Calculated properties

Calculations on Fe₃Ni₂ in P4/mmm (biaxially strained by +0.75% in the (100) plane) with DFT (PBE) yield a unit cell dimension c of 18.39 Å, a mass density of 8.201 g/cm^3, a nearest-neighbor distance averaged over all atoms of 2.491 Å, a minimum first-shell distance around Ni of 2.491 Å, a longest Ni–neighbour distance in the first coordination sphere of 2.534 Å and an out-of-plane strain ε⊥ for the (100) orientation of -0.361 %.
With MACE-MPA-0 (machine-learned potential), we obtain for PtPdNi₂Ge₄ in Pm ([001] axis strained uniaxially by -1%) a volume per atom of 15 Å^3/atom.
With DFT (PBE), we obtain for an isolated sheet of WSeTe a calculated band gap of 1.4 eV.
Calculations on ScCrB₄ in Pmmm with MACE-MPA-0 (machine-learned potential) yield a ΔEf of -0.6 eV/atom.
Calculations on pyrite-type zinc diselenide with rSCAN (remark: doubtful: it includes the strain energy of another functional's geometry) yield a ΔEf of -0.4 eV/atom.
With DFT (r2SCAN), we obtain for Zn₃S₂Se in I-4m2 (biaxially strained by -0.5% in the (001) plane) a volume per atom of 20 Å^3/atom.
Calculations on Zr₂Nb₃CN₄ in Immm with DFT (PBE) yield a volume per atom of 11 Å^3/atom.
Calculations on copper gallium selenide in P6₃/mmc (biaxially strained by +3% in the (0001) plane) with MACE-MPA-0 (machine-learned potential) yield a volume per atom of 25 Å^3/atom. Measurements on unstrained CuGaSe2 (I-42d) find a volume of 21.76 Å³/atom (293 K, diffraction).
Calculations on tetradymite-type Sb₂SeTe₂ in R-3m (+1.5% [11-20]/[0001] shear strain) with DFT (PBEsol) yield a calculated band gap of 0.0 eV. In experiments on unstrained Sb2SeTe2 (R-3m), the band gap is 0.34 eV (296 K, optical transmission).
Calculations on SnPbS₂ in P4/nmm with DFT-LDA yield a volume per atom of 24 Å^3/atom.
With MACE-MPA-0 (machine-learned potential), we obtain for AgCuIn2 in P3m1 a polycrystalline shear modulus in the Voigt-Reuss-Hill approximation of 7.58 GPa, an isotropic Young's modulus in the Voigt–Reuss–Hill (VRH) scheme of 21.78 GPa, a C11 of 64.38 GPa, a C12 of 52.05 GPa, a C13 of 50.96 GPa and a C33 of 84.73 GPa.
Calculations on silicon carbide in Pmm2 (biaxially strained by +4.5% in the (100) plane, cell otherwise fixed) with DFT (PBE) yield a density of states within about 0.4 eV of the Fermi energy of 0.149 states/eV per atom.
Calculations on MgAs₂O₆ in P-42₁m with DFT (PBEsol) yield a ΔEf of -1.6 eV/atom.
With PET-OMAD-S (machine-learned potential), we obtain for NiSi2 in Fm-3m (remark: without LO-TO splitting) a top zone-centre optical mode of 316 cm⁻¹.
Calculations on InGa2AlAs4 in R3m with PBE+D4 yield a calculated band gap of 0.0 eV.
With DFT (PBE), we obtain for PbFCl-type lanthanum oxyiodide an average electron effective mass of 1.01 m_0.
With DFT-LDA, we obtain for RbZn₄As₃ in P4/mmm (biaxially strained by -0.75% in the (001) plane) a calculated band gap of 0.0 eV. Measurements on unstrained RbZn4As3 (P4/mmm) find a band gap of 0.58 eV (polycrystal, Arrhenius fit of intrinsic resistivity above 595 K).
With EAM (force field), we obtain for CoAg₂Cu₂ in R3m a minimum optical phonon frequency ω_min at the Γ point (imaginary modes negative) of 47.97 cm⁻¹.
Calculations on TiMoAl₆ in P4/mmm (biaxially strained by -1.2% in the (001) plane) with DFT-LDA yield a volume per atom of 14 Å^3/atom.
Calculations on PbSnSSe in Amm2 (-3% axial strain along [100] at fixed cross-section) with DFT-LDA yield a calculated band gap of 0.3 eV.
Calculations on NaZn₂ in P6/mmm (at 8 gigapascals) with DFT-LDA (remark: doubtful) yield an average electron speed at the Fermi level of 9.788 10⁵ m/s.
With optB88-vdW, we obtain for ZnGeO₂ in C2/m a volume per atom of 12 Å^3/atom.
With revPBE+D3(BJ), we obtain for cubic antiperovskite Ca₃GeO a minimum optical phonon frequency ω_min at the Γ point (imaginary modes negative) of 102.7 cm⁻¹.
With DFT (PBEsol), we obtain for CoNiO₂ in R-3m (biaxially strained by +2.4% in the (11-20) plane, cell otherwise fixed) a calculated band gap of 0.0 eV.
With HSE06@PBE, we obtain for Sr₂H₂ClBr in P4mm (at 16 gigapascals) a calculated band gap of 3.9 eV.
With DFT (PBE), we obtain for a sheet of MnBiSbTe4 an electron affinity of 3.9 eV.
With r²SCAN+SOC, we obtain for Sn₄C₉Si₃ in P3m1 (biaxially strained by +1.6% in the (0001) plane) a density of states within about 0.4 eV of the Fermi energy of 0.146 states/eV per atom.
With LAK, we obtain for an isolated sheet of SnCdSSe (remark: doubtful) an IP of 4.1 eV.
Calculations on an isolated sheet of WMoO₆ (-0.8% in-plane biaxial strain) with PET-MAD-S 1.6 (machine-learned potential) yield a strain energy Es of 1.403 meV/atom and a mean in-plane stress (σxx + σyy)/2 (negative in compression) of -1.634 N/m.
Calculations on CsCl-type LiAg with r²SCAN+rVV10 yield a volume per atom of 15 Å^3/atom. In the lab, LiAg (Pm-3m) shows a volume of 15.90 Å³/atom (diffraction).
Calculations on rutile-type ruthenium oxide with r²SCAN+rVV10 yield a density of states within about 0.2 eV of the Fermi energy of 0.481 states/eV per atom.
With PBE0@PBE, we obtain for Mg₃Zn₅SSe₇ in Pm (biaxially strained by +3% in the (010) plane) a calculated band gap of 2.9 eV.